Simulation summary

At the MS2 level, cubic BaSnO3 [Pm-3m] shows an elastic constant C33 of 277 GPa, an elastic constant C44 of 95.1 GPa and an elastic constant C66 of 95.1 GPa.
According to MS2, B2 CuZn has a bulk modulus of 140 GPa. In the lab, CuZn (Pm-3m) shows a bulk modulus of 116.2 GPa (298 K, adiabatic).
According to HSE06, D022 titanium trialuminide has a volume of 15.6 Å³/atom.
According to r2SCAN+D4, C15 NbCo2 [Fd-3m] has a magnetic moment of 1.11 μB/atom.
According to SCAN, terbium(III) nitride [Fm-3m] has an isotropic shear modulus of 130 GPa, an isotropic Young's modulus of 313 GPa, an isotropic Poisson's ratio of 0.207, an elastic constant C11 of 356 GPa, an elastic constant C12 of 88.7 GPa and an elastic constant C13 of 88.7 GPa.
According to HSE06+D3, haydeeite (Cu3Mg(OH)6Cl2) has a lattice constant a of 6.208 Å and a lattice constant c of 5.655 Å. As measured, it has a = 6.273, c = 5.747 Å (293 K, diffraction).
At the HSE06+D3 level, V2AlC MAX phase [P63/mmc] shows a bulk modulus of 217 GPa. As measured, it has a bulk modulus of 201 GPa (MAX phase).
According to AM05, beryllium [P6_3/mmc] (remark: without LO-TO splitting) has a highest zone-center phonon of 711 cm-1.
At the HSE06+D3 level, antifluorite disodium selenide shows a theoretical band gap of 3.24 eV.
At the r2SCAN level, CuSiO3·H2O [R-3] shows a bulk modulus of 100 GPa.
According to CAM-B3LYP, chalcopyrite ZnGeAs2 [I-42d] (on the r2SCAN structure) has a theoretical least direct gap of 3.18 eV. Experimentally, it has a band gap of 1.15 eV (chalcopyrite, 300 K).
According to HISS, cotunnite (plumbous chloride) (geometry: r2SCAN-rVV10) has a theoretical band gap of 5.22 eV. Experiment gives it a band gap of 4.86 eV (orthorhombic, 5 K, from n=1 and n=2 excitons, assumed hydrogenic, exciton series).
At the PBE0 level, B2 HfRu [Pm-3m] shows a volume of 16.9 Å³/atom. In experiments on it, the volume is 16.90 Å³/atom (diffraction).
At the r2SCAN+D4 level, fcc copper shows a longitudinal speed of sound of 5.20 km/s, a transverse speed of sound of 2.54 km/s and a Debye temperature of 372 K. Measurements on it find a longitudinal speed of sound of 4.76 km/s (polycrystal, 295 K), a transverse speed of sound of 2260 m/s, or 2.26 km/s (mean value) and a Debye temperature of 315 K (fcc).
At the HSE06+D3 level, PrCOB [Cm] shows a volume of 12.5 Å³/atom. In the lab, it shows a volume of 13.05 Å³/atom (296 K, diffraction).
According to rev-vdW-DF2, CsYTe3O8 [R-3] has a volume of 17.4 Å³/atom. As measured, CsYTe3O8 (R-3) has a volume of 17.48 Å³/atom (298 K, diffraction).